Sc3Pd2Ni in P4/mmm
functional: MACE-MPA-0 (machine-learned potential)
cell volume per atom: 17.4 Å³/atom

scandium palladium silicide (ScPdSi) in #194
functional: r²SCAN
calculated VBM–CBM gap: 0.00 eV
measured: ScPdSi (Pnma): band gap 0 eV (a metal, no gap)

silver copper bromide (AgCuBr6) in #149
functional: r²SCAN
mean density of states in a window of roughly ±0.2 eV centred on E_F: 1.312 states/eV per atom

intermetallic ScNbMn2 in #123
functional: PBEsol+DMFT
largest lasting magnetic moment of any d shell in the paramagnetic regime: 1.819 Bohr magnetons
largest instantaneous d-shell moment m_inst: 2.636 Bohr magnetons
m*/m_band: 3.075

intermetallic RuPt3Ni2 in #156
functional: PET-OMat-S (machine-learned potential)
cell volume per atom: 14.0 Å³/atom

indium gallium aluminum antimonide (InGaAl2Sb4) in #8
functional: PBEsol
compression modulus: 50 GPa

Mo1 Se2 Ta1 Te2 in #156
functional: BEEF-vdW
mean density of states in a window of roughly ±0.2 eV centred on E_F: 0.494 states/eV per atom

H1 Mg1 P1 Ra1 in #156, biaxially strained by +1% in the (0001) plane, cell otherwise fixed
functional: PBEsol
calculated direct band gap: 2.129 eV